Simulation summary

Mg on the In site (Mg(In)) in LaAuZn2In (I-4m2, #119) (1 in 5) was studied in BEEF-vdW (remark: doubtful: it includes the strain energy of another functional's geometry), where its substitutional energy equals 0.06 eV. Nb2Sn3 (Cmce, #64) was studied in HISS, where its calculated band gap E_g equals 0.00 eV. Within DFT (r2SCAN), the (110) surface of WFe2Al (P4/mmm) (4.0 Å film) is found to have a D(E) averaged from about 0.2 eV below to about 0.2 eV above E_F of 0.647 states/eV per atom, a spin polarization near E_F of 12.55 % and a highest spin moment of any atom of 2.626 Bohr magnetons. A (010) film of TaPd6Cu5 (about 12 Å thick ({110} on the underlying tetragonal axes), with Ni for the outermost Cu) was studied in DFT (PBEsol), where its net magnetization equals 0.05 μB/atom. AgC2N3 (Pnma) was studied in hybrid DFT (HSE06), where its calculated maximum gap around the Fermi energy equals 4.873 eV and its calculated electronic gap between occupied and empty levels equals 4.873 eV. The (100) surface of Ta3V2C5 (C2/m) (13.3 Å film) was studied in DFT (r2SCAN), where its workfunction equals 4.24 eV. Within hybrid DFT (HSE06), a (100)-oriented surface of Sr2BeP2 (Cmc2_1, #36) (5.9 Å film) is found to have a calculated minimum direct band gap of 1.528 eV. Within MS0, In on the Ge site (In(Ge)) in GeO2 (Pnma, #62) (1 in 8) is found to have a net spin magnetisation per cell of 1 Bohr magnetons and a highest spin moment of any atom of 0.375 Bohr magnetons. A 2D sheet of Sn2PtS6 (C2/m, #12) (1 layer) was studied in rVV10, where its electron affinity (EA) equals 5.08 eV. Within r2SCAN+rVV10, a (100)-oriented surface of CaNi2O5 (Pmmn, #59) (7.2 Å film) (remark: doubtful: it includes the strain energy of another functional's geometry) is found to have a γ_surf of 0.78 J/m². A (10-10)-oriented surface of hexagonal ScRuSi (17.8 Å film) was studied in PET-MAD-S 1.6 (machine-learned potential), where its γ_surf equals 2.29 J/m². Within hybrid DFT (HSE06), the neutral Li vacancy (V(Li)) (site 2 of 2) in Rb2Li2ZrTe4 (C2, #5) (36-atom cell, from the pure elements) (remark: doubtful: it includes the strain energy of another functional's geometry) is found to have an energy of formation of 2.95 eV. Within DFT (r2SCAN), a (110)-oriented surface of WPt5Zn4 (P4/mmm, #123) (3.9 Å film) is found to have a D(E) averaged from about 0.2 eV below to about 0.2 eV above E_F of 0.608 states/eV per atom. double perovskite Ba2CoWO6 was studied in WC, where its V/N equals 13.0 A^3/atom. Experiment gives it a volume of 13.30 Å³/atom (diffraction). A (010)-oriented surface of InAl2Sb3 (Cc, #9) (20.0 Å film) was studied in HISS+SOC, where its calculated band gap E_g equals 1.28 eV. A neutral Sr-on-La antisite (Sr(La)) in SrLaGe4 (I-4m2, #119) (30-atom cell, from the pure elements) was studied in DFT (r2SCAN), where its energy of formation equals 0.61 eV. BaSrLaO3 (C2/c, #15) was studied in TM (remark: doubtful: it includes the strain energy of another functional's geometry), where its energy of mixing ΔE_mix (reference states: Ba2LaO3 and Sr2LaO3, both in space group Immm) equals 7.043 meV per atom. A neutral Se-on-Ni antisite (Se(Ni)) in MnNiSe2 (P-3m1, #164) (36-atom cell) was studied in DFT (PBEsol), where its D(E) averaged from about 0.4 eV below to about 0.4 eV above E_F equals 0.624 states/eV per atom, its spin polarization near E_F equals 2.90 %, its net spin magnetisation per cell equals 28.19 Bohr magnetons and its highest spin moment of any atom equals 3.614 Bohr magnetons. Within HSE12s, LiRhS2 (P-3m1, #164) is found to have a Hill shear modulus of 43.44 GPa, an E_VRH of 110.2 GPa, an elastic stiffness c11 of 192.2 GPa, an elastic stiffness c12 of 60.99 GPa, an elastic stiffness c13 of 40.38 GPa and an elastic stiffness c33 of 95.36 GPa. Ag on the Cd site (Ag(Cd)) (site 2 of 3) in Cd3Zn3SeTe5 (P1, #1) (1 in 6) was studied in DFT (PBEsol), where its calculated electronic gap between occupied and empty levels equals 0.000 eV. Nb5W4 (I4/mmm, #139) was studied in DFT (PBEsol), where its elastic stiffness c33 equals 388.9 GPa, its elastic stiffness c44 equals 63.55 GPa, its Voigt-Reuss-Hill Poisson ratio ν_VRH equals 0.352, its longitudinal acoustic velocity (polycrystalline average) equals 5.050 km/s, its aggregate shear-wave velocity V_S equals 2.414 km/s and its Debye temperature derived from elastic moduli equals 316.9 K. A (10-10)-oriented surface of Mg3Y3PtPd2 (P-62m, #189) (12.6 Å film) was studied in DFT (PBEsol), where its workfunction equals 3.17 eV. Al on the B site (Al(B)) in BaAg2BSe4 (I-42m, #121) (1 in 4) was studied in hybrid DFT (HSE06), where its D(E) averaged from about 0.4 eV below to about 0.4 eV above E_F equals 0.292 states/eV per atom. Within DFT (PBEsol), the (100) surface of Y2RuF2 (I4/mmm) (3.5 Å film) is found to have a D(E) averaged from about 0.2 eV below to about 0.2 eV above E_F of 0.226 states/eV per atom.